Simulation summary

We ran MACE-MPA-0 (machine-learned potential) on AgGa6Sn (Cmmm) (Cmmm order) and found that its volume is 20 Å³ per atom.
We ran HSE06 on R-Nb2O5 (C2/m) (biaxial ε_∥ = +0.75%, (100) plane) and found that its volume is 14 Å³ per atom. In experiments on unstrained Nb2O5 (C2/m), the volume is 14.64 Å³/atom (diffraction).
When HfTiSSe3 (Pm) is calculated with HSE06+D3(BJ), the computed smallest direct gap is 0.745 eV.
When Nb4Mo2Si3Ge (Cm) is calculated with PET-OMat-S (machine-learned potential), the bulk modulus is 194 GPa.